{"formula": "In2 Mg1 P4", "sg": "I-42d", "case": "temperature: 300, grain: 20", "xc": "r²SCAN+rVV10", "phonon thermal conductivity along the c axis at 300 K from r2SCAN Boltzmann transport calculations [W/mK]": 6.89}
{"formula": "Al2 Na4 Nb1 O10 Ta1", "sg": "Pm", "xc": "hybrid DFT (HSE06)", "theoretical energy band gap [eV]": 3.84}
{"formula": "Sr3Hg3Sb4", "sg": "I-43d", "case": "temperature: 300", "xc": "DFT (PBEsol)", "lattice thermal conductivity along the most conductive direction at 300 K from the Boltzmann transport equation with PBEsol [W/mK]": 0.69, "κ_l,avg (300 K, isotopically pure, BTE, PBEsol) [W/mK]": 0.69, "τ_4ph⁻¹/τ_tot⁻¹ of heat-carrying modes (300 K, BTE, PBEsol) [%]": 11.3, "phonon mean free path at 50% cumulative lattice thermal conductivity at 300 K (BTE, PBEsol) [nm]": 28.9, "κ_lat (a axis, 300 K, PBEsol BTE) [W/mK]": 0.69, "lattice thermal conductivity along the b axis at 300 K from the Boltzmann transport equation with PBEsol [W/mK]": 0.69}
{"formula": "Cu2CdSiSe4", "sg": "I-42m", "xc": "DFT (r2SCAN)", "net magnetization [μB per atom]": 0.00}
{"formula": "Ac1 O3 Ti1", "sg": "Pnma", "xc": "DFT (r2SCAN)", "remark": "the magnetic order is undecided", "maximum magnetic moment on an individual atom [μ_B]": 0.60, "magnetisation μ_0M [T]": 0.00, "magnitude of the spin polarisation of the Fermi-level density of states [%]": 0.00, "FM stabilisation energy against the most favourable competing order [meV per magnetic atom]": -1}
{"formula": "Bi1 Sb2 Te3", "sg": "P-3m1", "case": "(0001) surface plane", "xc": "r²SCAN+rVV10", "E_surf [J/m^2]": 0.16}
{"formula": "Na3Au5S4", "sg": "Ccc2", "xc": "DFT (r2SCAN)", "net magnetization [μB per atom]": 0.00}
{"formula": "MgGa2As2Te2S2", "sg": "P-3m1", "xc": "r²SCAN+rVV10", "incompressibility [GPa]": 33}
{"formula": "GaAl4P5", "sg": "Imm2", "xc": "r²SCAN+rVV10", "volume per atom [Å3/atom]": 20.4}
{"formula": "Hf1 O4 Zr1", "sg": "I-4m2", "xc": "DFT (r2SCAN)", "ρ [g/cc]": 6.51, "formation energy ΔE_cp relative to the most competing phases [meV/atom]": 41, "atomization energy per atom [eV per atom]": 7.63}
{"formula": "Cr1 O6 Sb1 Ti1", "sg": "P312", "xc": "a learned potential, harmonic, on a structure that the potential relaxed and DFT didn't", "lowest zone-center optical phonon frequency (MLIP, imaginary shown as negative) [cm⁻¹]": 164, "highest zone-centre mode wavenumber from an ML force field neglecting LO/TO splitting [cm⁻¹]": 789, "lowest phonon frequency at cell-doubling wavevectors from a machine-learning potential (negative if imaginary) [cm⁻¹]": 115, "largest imaginary phonon frequency from a machine-learning potential (given as negative, 0 if none) [cm⁻¹]": 0, "highest phonon wavenumber calculated with a machine-learning force field [cm⁻¹]": 827, "mean phonon frequency ⟨ω⟩ (MLIP) [cm⁻¹]": 428}
{"formula": "B2 C1 Ti2", "sg": "R-3m", "xc": "DFT (r2SCAN)", "electron-phonon resistivity at 300 K [μΩ cm]": 6.6}
{"formula": "Nb2 Sb3 Zr3", "sg": "P6_3/mcm", "xc": "DFT (r2SCAN)", "ρ [g/cc]": 8.07, "atomization energy per atom [eV per atom]": 5.28, "Fermi-level density of states [per eV per atom]": 0.691}
{"formula": "Ca2 O1", "sg": "P4_2/mnm", "xc": "DFT (r2SCAN)", "ρ [g/cc]": 2.57, "formation energy ΔE_cp relative to the most competing phases [meV/atom]": 287, "atomization energy per atom [eV per atom]": 4.19, "Fermi-level density of states [per eV per atom]": 0.11}
{"formula": "Cl2 Ge1 O1", "sg": "Pna2_1", "xc": "hybrid DFT (HSE06)", "E_f [eV per atom]": -1.27}
{"formula": "Cu2 Mg1 O12 Ta2 Ti2", "sg": "Pnnn", "xc": "r²SCAN+U", "E_f [eV per atom]": -2.71}
{"formula": "Pd3 S2", "sg": "R32", "case": "spin-orbit: if heavy", "xc": "isotropic Eliashberg theory in r²SCAN", "superconducting transition temperature from isotropic Eliashberg theory [K]": 0.0}
{"formula": "Ga3 S1 Se2", "sg": "C2/m", "case": "(20-1) surface plane", "xc": "r²SCAN+rVV10", "ionization potential (IP) [eV]": 5.93}
{"formula": "CdI2-type RhTe2", "measured": "density = 8.26 g/cm³ (X-ray density)", "xc": "vdW-DF-cx", "ρ [g/cc]": 8.40, "formation energy ΔE_cp relative to the most competing phases [meV/atom]": 28, "Fermi-level density of states [per eV per atom]": 0.54}
{"formula": "Ga1 O4 V1", "sg": "C2/m", "xc": "r²SCAN+U", "ρ [g/cc]": 4.36, "formation energy ΔE_cp relative to the most competing phases [meV/atom]": 21}
{"formula": "O7 P2 Ti1", "sg": "P2_1/c", "xc": "hybrid DFT (HSE06)", "theoretical lowest direct bandgap [eV]": 4.78}
{"formula": "Ge1 Sb1 Te1", "sg": "P-3m1", "xc": "r²SCAN+rVV10", "ρ [g/cc]": 5.97, "formation energy ΔE_cp relative to the most competing phases [meV/atom]": 55, "atomization energy per atom [eV per atom]": 3.14, "Fermi-level density of states [per eV per atom]": 0.10}
{"formula": "Ru1 Tc1 Y1", "sg": "Imma", "xc": "DFT (r2SCAN)", "E_f [eV per atom]": -0.25}
{"formula": "B1 Li6 O8 P3", "sg": "Pm", "xc": "hybrid DFT (HSE06)", "theoretical energy band gap [eV]": 1.58}
{"formula": "Al2 Mn5 Si10 V1", "sg": "C2", "xc": "DFT (r2SCAN)", "volume per atom [Å3/atom]": 11.8}
{"formula": "orthorhombic SiAs2", "sg": "Pbam", "measured": "formation enthalpy = -11.1 kJ/mol (298 K, direct synthesis drop calorimetry)", "xc": "r²SCAN+rVV10", "E_f [eV per atom]": -0.10}
{"formula": "O4 Sb1 Sc1", "sg": "Cmmm", "xc": "DFT (r2SCAN)", "formation energy ΔE_cp relative to the most competing phases [meV/atom]": -83}
{"formula": "Au3 Cs1 In6", "sg": "R-3m", "xc": "DFT (r2SCAN)", "incompressibility [GPa]": 39}
{"formula": "Bi2 O5 Sr2", "sg": "Pnma", "xc": "DFT (r2SCAN)", "r2SCAN phonon thermal conductivity in the a direction at 300 K from Boltzmann transport theory [W/mK]": 1.81, "phonon thermal conductivity along b at 300 K from r²SCAN Boltzmann transport calculations [W/mK]": 3.29, "phonon thermal conductivity along the c axis at 300 K from r2SCAN Boltzmann transport calculations [W/mK]": 3.84, "phonon mean free path at which the normalized cumulative κ_L reaches 0.5 (BTE with r2SCAN, T = 300 K) [nm]": 44.4, "isotopically pure average lattice thermal conductivity at 300 K (r2SCAN, BTE) [W/mK]": 2.99, "four-phonon scattering fraction for heat-carrying modes at 300 K from the Boltzmann transport equation with r2SCAN [%]": 5.9}
{"formula": "As1 K2 Li1 O4", "sg": "P2_1/c", "case": "temperature: 300", "xc": "Boltzmann equation in r²SCAN", "lattice thermal conductivity (κ_xx + κ_yy + κ_zz)/3 at 300 K (r2SCAN, BTE) [W/mK]": 0.86, "lattice thermal conductivity along the least conductive direction at 300 K (BTE, r2SCAN) [W/mK]": 0.71, "lattice thermal conductivity anisotropy ratio κ_max/κ_min at 300 K (BTE, r2SCAN)": 1.35, "r2SCAN Boltzmann-equation mean phonon linewidth relative to frequency at 300 K [%]": 6.30, "fractional contribution of intermode tunnelling to κ_ph at T = 300 K from the phonon Boltzmann equation in r2SCAN [%]": 45.00}
{"formula": "C", "sg": "Immm", "measured": "C (cubic, Fd-3m): bulk modulus = 442 GPa (298 K)", "xc": "r²SCAN+rVV10", "incompressibility [GPa]": 47}
{"formula": "Hg2 Ti1", "sg": "P6/mmm", "xc": "r²SCAN+rVV10", "net magnetization [μB per atom]": 0.00}